MgNaBN2 in I-4m2, uniaxial strain ∥ [001]: -0.75%
functional: DFT (r2SCAN)
remark: without LO-TO splitting
highest optical phonon frequency at Γ: 1714 1/cm

Sn3AlLu2O6 in C2/m, fixed Lu2ScSn3O6 cell
functional: DFT (r2SCAN)
remark: without LO-TO splitting
highest optical phonon frequency at Γ: 555 1/cm

AlInZnSe3Te in P1
functional: PET-OMAD-S (machine-learned potential)
remark: without LO-TO splitting
highest optical phonon frequency at Γ: 347 1/cm

Ag2InBS4 in I-4, +2% biaxial strain in the (001) plane
functional: DFT (PBEsol)
remark: without LO-TO splitting
highest optical phonon frequency at Γ: 602 1/cm

fluorite-type Al2Pt, uniaxial strain ∥ [001]: -1.2%
functional: MEAM (force field)
remark: without LO-TO splitting
highest optical phonon frequency at Γ: 426 1/cm

Zn2Mg2S3Te in Amm2, at 2 GPa
functional: hybrid DFT (HSE06)
remark: without LO-TO splitting
highest optical phonon frequency at Γ: 400 1/cm

ZnPd in C2/m
functional: DFT (r2SCAN)
remark: without LO-TO splitting
highest optical phonon frequency at Γ: 222 1/cm

SrGeF6 in Fm-3m
functional: PET-MAD-S 1.6 (machine-learned potential)
remark: without LO-TO splitting
highest optical phonon frequency at Γ: 656 1/cm

SrRu2GeAs in I4mm, +2% biaxial strain in the (001) plane
functional: PET-OMat-S (machine-learned potential)
remark: without LO-TO splitting
highest optical phonon frequency at Γ: 253 1/cm

PtRu in P4/nmm
functional: SevenNet-0 (machine-learned potential)
remark: without LO-TO splitting
highest optical phonon frequency at Γ: 254 1/cm

TaW5 in Cmmm, at 3 GPa
functional: EAM (force field)
remark: without LO-TO splitting
highest optical phonon frequency at Γ: 230 1/cm

Ruddlesden–Popper Sr3Ti2O7 in I4/mmm, -0.8% biaxial strain in the (001) plane
functional: DFT (PBEsol)
remark: without LO-TO splitting
highest optical phonon frequency at Γ: 674 1/cm

Al4GaInPd4 in C2/m, -3% uniaxial deformation along [001], cell otherwise fixed
functional: DFT (PBEsol)
remark: without LO-TO splitting
highest optical phonon frequency at Γ: 347 1/cm

SiSe2 in Ibam, at 6 GPa
functional: HSE06+D3
remark: without LO-TO splitting
highest optical phonon frequency at Γ: 535 1/cm
measured: SiSe2 (bulk chain structure of edge-sharing tetrahedra, Ibam) at ambient pressure: highest zone-centre phonon 515 cm⁻¹ (Raman)

Cu5Ta in P4/mmm
functional: DFT (PBEsol)
remark: without LO-TO splitting
highest optical phonon frequency at Γ: 254 1/cm

Al2GaIn2Sb5 in R3m
functional: DFT (r2SCAN)
remark: without LO-TO splitting
highest optical phonon frequency at Γ: 322 1/cm

Zn2Si2PAs3 in C2
functional: DFT (PBEsol)
remark: without LO-TO splitting
highest optical phonon frequency at Γ: 452 1/cm

V2TaN3 in R32
functional: PET-OMAD-S (machine-learned potential)
remark: without LO-TO splitting
highest optical phonon frequency at Γ: 655 1/cm

ordered Sn0.1Si0.3Ge0.6 in Cm
functional: CAM-B3LYP
remark: without LO-TO splitting
highest optical phonon frequency at Γ: 419 1/cm

CoB in Pnma
functional: DFT (r2SCAN)
remark: without LO-TO splitting
highest optical phonon frequency at Γ: 736 1/cm

Cs3AsS3 in R3m
functional: DFT (PBEsol)
remark: without LO-TO splitting
highest optical phonon frequency at Γ: 359 1/cm

Ga3Sr3Ge2SbO14 in P321
functional: MACE-MPA-0 (machine-learned potential)
remark: without LO-TO splitting
highest optical phonon frequency at Γ: 756 1/cm

rhombohedral Bi2Te3 in R-3m, -2.4% uniaxial strain along [1-100]
functional: PET-OMat-S+D3(BJ) (machine-learned potential)
remark: without LO-TO splitting
highest optical phonon frequency at Γ: 146 1/cm
measured: unstrained Bi2Te3 (rhombohedral, R-3m): highest zone-centre phonon 133 cm⁻¹ (300 K, Raman)

SnPbK2Sb2 in P3m1, fixed K2PbSnAs2 cell
functional: DFT (r2SCAN)
remark: without LO-TO splitting
highest optical phonon frequency at Γ: 198 1/cm